Calculated properties

At the DFT-HSE06 level, rubidium perchlorate in Pnma shows a calculated direct gap Eg^dir of 7.77 eV, a density of 2.90 g/cm^3 and an energy relative to competing phases of 58 meV/atom. Experimentally, it has a density of 3.04 g/cm³ (298 K). At the DFT-HSE06 level, LiTl3Br6 in Fm-3m shows a calculated direct gap Eg^dir of 1.62 eV. According to DFT-HSE06, cesium dichloroiodate in P4/mmm has a calculated direct gap Eg^dir of 2.74 eV. At the DFT-HSE06 level, Sr2ZnTeO6 in I4/m shows a calculated direct gap Eg^dir of 3.51 eV. In the lab, Sr2ZnTeO6 (C2/m) shows a band gap of 4.14 eV (powder, 298 K, diffuse reflectance). According to DFT-HSE06, CuAlGeS4 in I-4 has a calculated direct gap Eg^dir of 3.17 eV. At the DFT-r2SCAN level, Ba3GeSi2O9 in P1 shows a calculated direct gap Eg^dir of 4.75 eV. According to DFT-HSE06, RbScHfO4 in P-1 has a calculated direct gap Eg^dir of 5.84 eV, a density of 5.21 g/cm^3 and an energy relative to competing phases of -16 meV/atom. According to r2SCAN0, Rb2KTlF6 in Fm-3m has a calculated direct gap Eg^dir of 7.33 eV, a density of 4.46 g/cm^3 and an energy relative to competing phases of 27 meV/atom.